{"formula": "IrPdGeSi", "sg": "Pm", "case": "under biaxial strain of +2.4% in the (100) plane", "xc": "MACE-MPA-0 (machine-learned potential)", "volume [Å³/atom]": 15.9}
{"formula": "Si4GeC3", "sg": "Cm", "case": "uniaxial strain ε = -1.5% along [010]", "xc": "DFT (PBE)", "volume [Å³/atom]": 12.7}
{"formula": "ZrGeSi2O8", "sg": "C2", "case": "-3% biaxial strain in the (100) plane", "xc": "rigid-ion Morse (force field)", "volume [Å³/atom]": 15.2}
{"formula": "PbCaHf2O6", "sg": "Pmm2", "case": "pressure: 6 GPa", "xc": "SevenNet-0+D3(BJ) (machine-learned potential)", "volume [Å³/atom]": 13.5}
{"formula": "CdZnSSe", "sg": "Cm", "xc": "PET-MAD-S 1.6+D3(BJ) (machine-learned potential)", "volume [Å³/atom]": 23.6}
{"formula": "Ti2SiGe", "sg": "P2/m", "case": "+1.5% biaxial strain in the (001) plane", "xc": "DFT (PBE)", "volume [Å³/atom]": 15.9}
{"formula": "Rh3Si2", "sg": "P-3m1", "case": "-1% biaxial strain in the (0001) plane", "xc": "r2SCAN meta-GGA", "volume [Å³/atom]": 13.7}
{"formula": "In3P2Sb", "sg": "P3m1", "xc": "DFT (PBE)", "volume [Å³/atom]": 29.5}
{"formula": "B2 AlRu", "sg": "Pm-3m", "xc": "MS2", "volume [Å³/atom]": 13.3, "measured": "volume = 13.39 Å³/atom (diffraction)"}
{"formula": "ScAlIn2O6", "sg": "R3", "case": "-1.5% uniaxial strain along [0001]", "xc": "DFT (PBE)", "volume [Å³/atom]": 11.6}
{"formula": "InAg3O2", "sg": "Cmme", "case": "pressure: 4 GPa", "xc": "r2SCAN meta-GGA", "volume [Å³/atom]": 16.7}
{"formula": "Hg7S5Se2", "sg": "I-4m2", "xc": "PBE+D3", "volume [Å³/atom]": 27.3}